Ba3Mg2As4 (C2/m, No. 12) by r2SCAN0 => calculated VBM–CBM gap 1.03 eV
CoNi3In4 (Im-3m) by r2SCAN meta-GGA => calculated VBM–CBM gap 0.00 eV
Mg2AuGaSe4 (I-42m, No. 121), pressure: 2 GPa by MN15 => calculated VBM–CBM gap 3.41 eV
ordered PbS0.5Se0.5 (P-4m2, No. 115) by evGW@r2SCAN => calculated VBM–CBM gap 1.26 eV [experiment: PbS0.5Se0.5 (alloy, Fm-3m): band gap = 0.33 eV (300 K)]
NaLaHfO4 (P4/nmm, No. 129) by PBEsol+SOC => calculated VBM–CBM gap 3.26 eV
BaNi2Cd (R-3m), on the lattice of BaRh2Cd by DFT-LDA => calculated VBM–CBM gap 0.00 eV
AuLiCu2 (P4/mmm, No. 123) by OFR2 => calculated VBM–CBM gap 0.00 eV
3R-TaS2, +2% isotropic strain within the (0001) plane by r2SCAN+D3(BJ) => calculated VBM–CBM gap 0.00 eV